orthorhombic TaReTe4 in Pmma, no. 51 by HSE06 -> theoretical band gap Eg 0.80 eV
monoclinic AgLu2AuTe4 in P21, no. 4 by the learned potential PET-MAD, at its own relaxed structure and not DFT's -> E_f (MLIP energies, MLIP-relaxed geometries) -0.968 eV atom⁻¹, MLIP energy above competing phases (MLIP-relaxed structures) 46 meV atom⁻¹
trigonal YAlTeO6 in P312, no. 149 by HSE06 -> V/N 11.8 Å³/atom
orthorhombic TlFe2S3 in Cmcm, no. 63 by r2SCAN -> total magnetic moment per atom 0.00 Bohr magnetons per atom
ThFe4Si4 in I4/mmm by r2SCAN -> heat of formation -0.40 eV atom⁻¹
trirutile Fe2TeO6 by r²SCAN+rVV10 -> theoretical band gap Eg 1.40 eV
cubic V6SbTe in Pm-3, no. 200 by r2SCAN -> heat of formation -0.24 eV atom⁻¹
CeTh3O8 in I4/mmm by r2SCAN -> heat of formation -4.07 eV atom⁻¹
monoclinic RbFe(SO4)2 in C2/m, no. 12 by r²SCAN+U -> total magnetic moment per atom 0.00 Bohr magnetons per atom
triclinic Tl5SmTe4 in P-1, no. 2 by HSE06 (remark: 4f levels left out) -> theoretical Eg^dir 1.03 eV
Zn3FeS4 in P-4m2 by r2SCAN -> total magnetic moment per atom 0.00 Bohr magnetons per atom
orthorhombic TlHgCl3 in Pnma, no. 62 by HSE06 with spin-orbit coupling -> theoretical band gap Eg 3.72 eV; vs experiment: band gap = 2.74 eV (single crystal, 292 K, optical absorption edge)